## orthorhombic PbCl$_2$
PBE+D3 results
V/N: 26 Å³/atom
experimental value: volume 25.91 Å³/atom (diffraction)

## OsTe2 (Pa-3)
LAK results
unit-cell edge length a: 6.525 Å
experimental value: a = 6.37 Å (C2 (pyrite type))

## beta-HfB$_2$O$_5$
r²SCANh results
compression modulus: 246 GPa
experimental value: bulk modulus 223 GPa (single crystal, synchrotron single-crystal X-ray diffraction in a diamond anvil cell)

## fcc Ca (Fm-3m)
optB88-vdW results
orientation-averaged shear modulus G: 6.85 GPa
Young's modulus (isotropic average): 18.2 GPa
aggregate Poisson's ratio: 0.325
single-crystal elastic constant C11: 22.1 GPa
single-crystal elastic constant C12: 14.9 GPa
single-crystal elastic constant C13: 14.9 GPa
experimental value: shear modulus 7.9 GPa, Young's modulus 19.6 GPa (fcc, 300 K, annealed), Poisson's ratio 0.31 (fcc, polycrystal), C11 22.8 GPa (single crystal), C12 18.2 GPa

## rock-salt RbCl, using the r2SCAN-rVV10 relaxed structure
r²SCAN+rVV10 with independent particles and r²SCAN+rVV10's gap, at 589 nm results
refractive index n: 1.60
birefringence δ: 0.000
experimental value: refractive index 1.494 (NaCl type, at 589 nm, 291 K)

## α-Co (#194)
r²SCAN0 results
unit-cell edge length a: 2.673 Å
c: 4.147 Å
experimental value: a = 2.507, c = 4.069 Å (hcp, 298 K)

## SnCaO$_3$ (#62)
revPBE+D3 results
unit-cell edge length a: 5.716 Å
lattice parameter b: 7.934 Å
c: 5.535 Å
experimental value: a = 3.92 Å (perovskite, on the paper's own axes)

## MoF$_5$ (#12)
optB88-vdW results
E$_{form}$: -2.6 eV per atom
experimental value: formation enthalpy -1385 kJ/mol

## ThS (Fm-3m)
PBEsol results
V/N: 23 Å³/atom
experimental value: volume 22.93 Å³/atom (diffraction)

## TlCr5Se8 (C2/m)
HSE06+D3 results
remark: D3 may have made this false
spin magnetic moment of Cr: 2.98 Bohr magnetons

## CrCs$_2$O$_4$ (#62)
HSE06 results
calculated smallest direct band-gap energy E$_g$,dir: 4.80 eV

## sillenite-type Bi$_{12}$GeO$_{20}$
HSE06 results
calculated band gap E$_g$: 3.7 eV
experimental value: optical gap 3.0 eV (approximate absorption edge)

## LaSbS$_2$Br$_2$ (#14)
PBE0 results
E$_{form}$: -1.5 eV per atom

## Ca$_{10}$Ge$_{16}$B$_6$O$_{51}$ (#32)
r²SCAN+D4 results
E$_{form}$: -2.5 eV per atom

## chalcopyrite ZnGeAs$_2$
r²SCANh results
T$_{Debye}$: 342 K
experimental value: Debye temperature 263 K (from elastic constants)

## K$_4$GeP$_4$S$_{12}$ (#15)
MS2 results
unit-cell edge length a: 12.438 Å
lattice parameter b: 7.982 Å
c: 23.409 Å
β: 100.83 °

## olivine Co$_2$SiO$_4$
HSE06 results
T$_{Debye}$: 560 K
experimental value: Debye temperature 548 K (single crystal, from elastic constants, mean sound speed from measured single-crystal elastic constants)

## beta-PbO2 (P42/mnm)
r2SCAN results
V/N: 14 Å³/atom
experimental value: volume 13.87 Å³/atom (diffraction)

## Ag$_2$KPS$_4$ (#121), using the r²SCAN-relaxed structure
B3LYP results
calculated smallest direct band-gap energy E$_g$,dir: 3.24 eV

## orthoferrite SmFeO3 (Pnma)
B3LYP results
E$_{form}$: -2.8 eV per atom
experimental value: formation enthalpy -1355 kJ/mol (298.15 K, solid-state electrochemical cells and DSC)

## CrSc$_3$O$_6$ (#148)
revPBE+D3 results
spin magnetic moment of Cr: 2.38 Bohr magnetons

## Ca3Fe2Si3O12 (Ia-3d)
B3LYP results
remark: in its own antiferromagnetic order
total magnetic moment per atom: 0.0 Bohr magnetons per atom

## Au$_2$Hf (#139)
revPBE+D3 results
V/N: 18 Å³/atom

## C14 HfMn2 (P63/mmc)
r2SCAN results
E$_{form}$: -0.2 eV per atom
experimental value: formation enthalpy -60.9 kJ/mol (powder, high-temperature direct synthesis calorimetry)